DFT results

| crystal | space group | system | method | remark | top zone-centre optical mode [cm^-1] | experiment |
|---|---|---|---|---|---|---|
| Zr2CN | P4/mmm | - | DFT (PBE) | without LO-TO splitting | 505 | - |
| La2ScAlO6 | P4/mmm | - | PET-OMat-S (machine-learned potential) | without LO-TO splitting | 725 | - |
| Sn5GeSi10 | P2 | - | GFN1-xTB (tight binding) | without LO-TO splitting | 472 | - |
| cubic BaZrO3 | Pm-3m | - | MACE-MPA-0 (machine-learned potential) | without LO-TO splitting | 477 | highest zone-centre phonon = 516 cm⁻¹ (cubic perovskite, single crystal, infrared reflectivity with Kramers-Kronig analysis) |
| MgHfSi2O7 | C2 | - | MACE-MPA-0 (machine-learned potential) | without LO-TO splitting | 1093 | - |
| RbLaS2 | R-3m | +0.8% [0001] uniaxial strain | DFT (PBEsol) | without LO-TO splitting | 239 | - |
| B2 NiAl | Pm-3m | at 3 GPa | MACE-MPA-0 (machine-learned potential) | without LO-TO splitting | 287 | - |
| NiSi | F-43m | at p = 12 GPa | DFT (PBE) | without LO-TO splitting | 428 | NiSi (Pnma): highest zone-centre phonon = 398 cm⁻¹ (film, Raman scattering at room temperature) |